DFT results

- PtSn2ZrS8 [No. 12]: PET-OMAD-S (machine-learned potential) lowest optical-branch frequency at the BZ center (negative for an imaginary mode) -74.19 cm-1
- Sr2H2ClBr [No. 99], pressure: 4 GPa: PET-OMAD-S (machine-learned potential) atomic volume 18 Å³/atom
- ZnHgSeTe [P3m1]: Stillinger-Weber (force field) atomic volume 28 Å³/atom
- 6H-ZnS: DFT (PBE) atomic volume 20 Å³/atom [expt.: ZnS (8-layer polytype, P63mc): volume = 19.71 Å³/atom (diffraction)]